At the r²SCAN level, pentamolybdenum trisilicide [P6$_3$/mcm, No. 193] shows a shear elastic modulus of 125 GPa, a modulus of elasticity in tension of 322 GPa, a Poisson's coefficient ν of 0.29, a crystal density of 8.13 g/cm³, a B of 250 GPa and an elastic anisotropy index Aᵁ of 0.08. Measurements on it find a density of 8.17 g/cm³ (hexagonal, stabilized by carbon). Measurements on Mo5Si3 (I4/mcm) find a shear modulus of 126 GPa (single crystal, average of single-crystal elastic constants), a Young's modulus of 323 GPa, a Poisson's ratio of 0.278 (single crystal, average of single-crystal elastic constants) and a bulk modulus of 242 GPa (single crystal, average of single-crystal elastic constants). According to r2SCAN+U, Fe$_3$O$_2$F$_4$ [C2/m, No. 12] has a shear elastic modulus of 54.4 GPa, a modulus of elasticity in tension of 144 GPa, a Poisson's coefficient ν of 0.33, a crystal density of 4.47 g/cm³, a B of 139 GPa and an elastic anisotropy index Aᵁ of 1.5. According to r²SCAN, CsCl-type ReTi has a shear elastic modulus of 79.2 GPa, a modulus of elasticity in tension of 214 GPa, a Poisson's coefficient ν of 0.35, a crystal density of 13 g/cm³, a B of 241 GPa and an elastic anisotropy index Aᵁ of 0.20. According to r²SCAN, ordered TaW$_{0.8}$Mo$_{0.2}$ [P4/mmm, No. 123] has a shear elastic modulus of 72.5 GPa, a modulus of elasticity in tension of 199 GPa, a Poisson's coefficient ν of 0.37, a crystal density of 17.2 g/cm³, a B of 253 GPa and an elastic anisotropy index Aᵁ of 0.16.